1. NbMo3S8 (Pmm2), neutral S vacancy (site 2 of 4), 24-atom cell, from the pure elements: r²SCAN+D3(BJ) formation energy 3.51 eV
2. CuAl2-type Ta2Ni (I4/mcm), Mn substituting for Ni, 1 in 8: r²SCAN density of states within about 0.4 eV of the Fermi level 0.866 states/eV per atom
3. In2GaAlN4 (Cm), neutral Al vacancy, 32-atom cell: GGA-PBE (remark: doubtful: the moment doesn't fit the electron count, so bands are partly filled on this k-mesh) net spin moment of the cell 2.855 μB, largest spin moment on one atom 0.502 μB
4. ZrTi3Mo4Si8 (#5): GGA-PBEsol lattice constant a 5.909 Å, lattice constant b 10.26 Å, lattice constant c 8.431 Å
5. Ga2TeSe (#164): PBE+D3(BJ) theoretical band gap 0.39 eV [observed: GaTe0.5Se0.5 (alloy, monoclinic, C2/m): band gap 1.8 eV (nanostructure, photoluminescence)]
6. titania (#62), (001) slab, 18.1 Å thick: GGA-PBEsol surface energy 0.78 J/m2 [observed: TiO2 (rutile, P42/mnm): mean surface energy 2.2 J/m² (calorimetry)]
7. CaZnBiF (#129), (100) slab, 4.2 Å thick: PET-MAD-S 1.6 (machine-learned potential) surface energy 0.37 J/m2
8. MgW (#65), (100) slab, 8.4 Å thick: GGA-PBE mean distance to the nearest neighbour 2.697 Å, distance between the film's outermost nuclei 7.166 Å, shortest distance between two atoms 2.579 Å